rigid-ion Morse (force field) gives GeO₈Si₃ [#5] (+1% biaxial strain in the (001) plane) a volume of 14.9 Å³ per atom. PBE+D3(BJ) predicts that NbWS4 [Cm] (+2.4% biaxial strain in the (100) plane) has a volume of 18.5 Å³ per atom. GGA-PBE predicts that Ga₂Te₅ [#87] has a volume of 33.3 Å³ per atom. GGA-PBEsol gives N₂VW [#25] a volume of 9.3 Å³ per atom. EAM (force field) predicts that WMoAl10 [P312] (+2% uniaxial strain along [11-20]) has a volume of 17.1 Å³ per atom. MACE-MPA-0 (machine-learned potential) predicts that AuPdSn₂ [#162] has a volume of 22.2 Å³ per atom. PET-OMat-S (machine-learned potential) gives Fe3Co2Mn [Cmmm] a volume of 11.4 Å³ per atom. r²SCAN+rVV10 predicts that monoclinic InSe (+3.6% biaxial strain in the (001) plane) has a volume of 26.6 Å³ per atom. GGA-PBE predicts that BaO₂Pt [#166] has a volume of 23.9 Å³ per atom. GGA-PBEsol gives Mn₃Pt [#221] (remark: not the ground state; doubtful) a volume of 11.7 Å³ per atom. In the lab, it shows a volume of 14.08 Å³/atom (diffraction). MACE-MPA-0 (machine-learned potential) gives Ge₂N₂O [#36] (-0.5% uniaxial strain along [001]) a volume of 14.1 Å³ per atom. In the lab, unstrained Ge2N2O (Cmc21) shows a volume of 13.68 Å³/atom (diffraction). PET-OMAD-S (machine-learned potential) gives SbAlPAs [Pmm2] a volume of 21.4 Å³ per atom.